vdW-DF-cx gives an orthorhombic IrPtSi2(100) slab [Pmn21, #31] (7.1-Å-thick slab) a density of states within about 0.4 eV of the Fermi energy of 0.444 states/eV per atom.

PBE gives a Ge substitutional on Sn (GeSn) (site 1 of 4) in orthorhombic Ag11CuSn4 [Pmm2, #25] (Ge doping level: 12.5%) a density of states within about 0.4 eV of the Fermi energy of 0.294 states/eV per atom.

PBEsol predicts that a Sn substitutional on As (SnAs) (site 2 of 2) in trigonal In6P3As2Sb [P3m1, #156] (sublattice concentration 1/6) has a calculated energy of the lowest unoccupied state relative to the highest occupied state of 0.000 eV.

MACE-MPA-0 (machine-learned potential) gives orthorhombic FeCo3PtNi3 [Pmm2, #25] a shear modulus (VRH average) of 94.02 GPa, an aggregate Young's modulus Y (VRH) of 243.4 GPa and a VRH Poisson's ratio of 0.294.

r2SCAN predicts that the (100) surface of ZrO2 [Pca21] (10.5 Å film) has an ionization potential of 7.6 eV.

PBE predicts that SiC [P63/mmc] (remark: doubtful) has a density of states within about 0.4 eV of the Fermi energy of 0.093 states/eV per atom.

SCAN predicts that orthorhombic Mg2ZnIn [Imm2, #44] (remark: doubtful: it includes the strain energy of another functional's geometry) has an enthalpy of mixing ΔH_mix from the P-6m2 end members MgIn and MgZn of 8.246 meV/atom.

PBEsol predicts that a rhombohedral In4AlAs2Sb3(11-20) slab [R3m, #160] (9.0-Å-thick slab) (remark: doubtful: it includes the strain energy of another functional's geometry) has a specific surface energy of 0.5 J/m^2.

MACE-MPA-0 (machine-learned potential) gives a rhombohedral Pb2CGe(11-20) slab [R3m, #160] (6.2-Å-thick slab) (remark: doubtful: the cells may differ in a second way, such as a distortion that only some of them made, so their differences needn't come from the stated change) a specific surface energy of -0.3 J/m^2.

PBEsol predicts that a trigonal ScAlN2(11-20) slab [P3m1, #156] (5.0-Å-thick slab) has a specific surface energy of 1.7 J/m^2.

PBE predicts that a neutral vacancy on the Se sublattice (VSe) in tetragonal Pb3S2Se [I4/mmm, #139] (supercell size: 30 atoms) has an average outward displacement of the defect's nearest neighbors of -0.095 Å and a largest host-atom relaxation distance of 0.116 Å.

PBEsol predicts that monoclinic GaAl [Pm, #6] has a cell parameter a of 4.955 Å, a b of 2.882 Å, a c of 9.592 Å, a density of 4.797 g/cc, an average nearest-neighbor distance of 2.836 Å and an interaxial angle β in the conventional cell of 102.2 degrees.

PBEsol gives In2Sc3N5 [C2/m] a formation enthalpy of -1.2 eV atom⁻¹.

PW91 gives a sheet of BiSb3Te6 [Cm] (2 layers) a calculated minimum direct energy gap of 0.451 eV. Experimentally, bulk BiSb3Te6 (alloy, R-3m) has a band gap of 0.17 eV (FTIR absorption edge).

PBE predicts that an orthorhombic Cu2InAl3(110) slab [Fmm2, #42] (8.8-Å-thick slab) (remark: doubtful) has a density of states within about 0.2 eV of the Fermi energy of 0.324 states/eV per atom.

PBEsol predicts that a (100)-oriented slab of ZrGa3 (~10 Å thick, outermost Ga replaced by Al) has an average nearest-neighbor distance of 2.732 Å, a vertical height h between the lowest and highest atoms of 7.902 Å and a substituent–host NN distance in the slab of 2.700 Å.

r2SCAN predicts that a zinc-blende InSb(110) slab [F-43m, #216] (14.1-Å-thick slab) has a conduction band minimum below the vacuum level of 4.1 eV. Experimentally, it has an electron affinity of 4.59 eV (single crystal, (110) face, photoelectric threshold minus gap).

LDA predicts that hexagonal RuNiAl6 [P-6m2, #187] has an atomic volume of 14 Å³/atom.

PBEsol predicts that a neutral In interstitial in In3Al5P8 [Cm] (32-atom cell, from the pure elements) has a formation energy E_f of 4.2 eV.

PBEsol predicts that monoclinic KAgNa2Ti2O6 [C2, #5] has a CBM effective mass of 0.63 m₀.

PW91 gives a monoclinic Au3Ag(010) slab [C2/m, #12] (7.2-Å-thick slab) (remark: doubtful: it includes the strain energy of another functional's geometry) a specific surface energy of 1.2 J/m^2.

PBE predicts that a trigonal Be2YNbSi2(11-20) slab [P-3m1, #164] (3.7-Å-thick slab) has an average nearest-neighbor distance of 2.364 Å, a film thickness t from the outermost nuclear positions of 2.015 Å and a min. internuclear distance of 2.213 Å.

r2SCAN predicts that a monoclinic Ge2BiSbTe5(010) slab [Cm, #8] (12.1-Å-thick slab) has an ionization potential of 4.7 eV.

SevenNet-0 (machine-learned potential) gives a neutral vacancy on the S sublattice (VS) in a sheet of HfSTe (36-atom host supercell, chemical potentials taken from the elemental phases) a formation energy E_f of 3.3 eV.

TPSS predicts that a Ge substitutional on N (GeN) in a sheet of BN (sublattice concentration 1/16) has a net μ_spin per cell of 1 μB and a maximum site-projected spin moment of 0.362 μB.

PBEsol predicts that the (11-20) surface of V2CSi [R-3m] (7.2 Å film) has a specific surface energy of 2.7 J/m^2.

PBE gives cubic Ta3NbC4 [Pm-3m, #221] an atomic volume of 11 Å³/atom.

PBE gives a rhombohedral InGaPSb(11-20) slab [R3m, #160] (6.4-Å-thick slab) a specific surface energy of 0.3 J/m^2.

PBE+D3(BJ) predicts that WMoSe4 [Pmma] has a hole effective mass (harmonic mean over directions) of 0.900 m₀.

PBEsol gives TaBi [I41md] an atomic volume of 23 Å³/atom.

PBE predicts that a monoclinic Hf2N2O(100) slab [C2/m, #12] (17.8-Å-thick slab) (remark: doubtful: it includes the strain energy of another functional's geometry) has a specific surface energy of 1.6 J/m^2.

PBEsol predicts that a monoclinic Fe2Co5(100) slab [C2/m, #12] (12.2-Å-thick slab) has a net magnetic moment μ of 1.9 μB per atom.